Crystal	Symmetry	Case	Functional	Result	lab value
1T-PtS2	-	-	HSE06+D3	V/N 19 Å3/atom	volume = 18.26 Å³/atom (diffraction)
HfPtSi	F-43m, No. 216	uniaxially strained by +2% along [001]	SCAN	total energy per atom referenced to zero strain 3.761 meV per atom; stress along the uniaxial loading direction (positive for tension) 3.341 GPa	-